Calculated properties

PBE run on CsNiCl3-type cesium cadmium bromide finished: calculated band gap E_g = 2.89 eV [experiment: optical gap = 4.1 eV (experimental value quoted from earlier work)]
HSE06@PBE run on corundum-type indium(III) oxide finished: calculated band gap E_g = 2.65 eV [experiment: band gap = 3.0 eV (corundum type, approximate)]